rev-vdW-DF2 run on Fe3 Ge6 Mo3 Zr1 (Cmm2, no. 35) (remark: not the ground state; doubtful: it includes the strain energy of another functional's geometry) finished: formation energy = -0.19 eV/atom
HSE06@PBE run on Al2 Ga1 In1 O6 (R32, no. 155), R32 atomic arrangement with 0% mixed pairs finished: calculated band gap = 4.84 eV
PBE run on 18R-ZnS (R3m, no. 160), (0001)-plane biaxial strain: +1% finished: volume = 20.5 Å³/atom [expt.: unstrained ZnS (16-layer polytype, P63mc): volume = 19.78 Å³/atom (diffraction)]
HSE06@PBE run on Mo1 Te8 W3 (Pmm2, no. 25) finished: calculated band gap = 1.17 eV
PBEsol run on Mg4H7F (Amm2), -1.5% uniaxial strain along [010], other dimensions held finished: mean distance to the nearest neighbour = 1.917 Å, shortest distance from H to its first shell of neighbours = 1.902 Å, longest distance from H to its first shell of neighbours = 1.963 Å
PBE run on La1 Li1 O4 Ti1 (P4/nmm, no. 129), (001)-plane biaxial strain: -2.25% finished: energy relative to the unstrained cell = 5.982 meV/atom, mean in-plane stress, positive in tension = -3.454 GPa
PBEsol run on Ca1 O6 Sr2 Te1 (C2/m, no. 12) finished: mean distance from the Ca site to its 6 nearest neighbours = 2.264 Å
PW91 run on Co3 Ni3 W2 (Pmmm, no. 47) finished: density of states at the Fermi level = 1.123 states/eV per atom
PBE run on InAlO3 (C2/m) (remark: doubtful) finished: hole mass (harmonic mean over directions) = 0.831 m_e
HSE06@PBE run on HgMg4Te5 (I-4) finished: calculated band gap = 2.42 eV
PBE+D3 run on As2 Ba1 (P6/mmm, no. 191), at the lattice parameters of BaSi2 (remark: doubtful) finished: mean Fermi velocity = 6.958 10⁵ m/s
MACE-MPA-0 (machine-learned potential) run on Co1 Ir1 Si4 (P4/mmm, no. 123) finished: elastic constant C44 = 62.74 GPa
GFN1-xTB (tight binding) run on As1 Ga2 P1 (Pmn21, no. 31) finished: lowest optical phonon at the zone centre (negative if imaginary) = 62.16 cm⁻¹
PBEsol run on In1 N2 Sc1 (P-3m1, no. 164) finished: bulk modulus = 196 GPa
PBEsol run on Mo6PbS8 Chevrel phase, (0001)-plane biaxial strain: +1.5% finished: volume = 18.6 Å³/atom [expt.: unstrained Mo6PbS8 (R-3): volume = 18.63 Å³/atom (diffraction)]
LDA run on W (Fm-3m) (remark: doubtful: the cell is unstable against strain in DFT) finished: elastic constant C11 = 105.8 GPa, elastic constant C12 = 417.1 GPa, elastic constant C44 = -119.8 GPa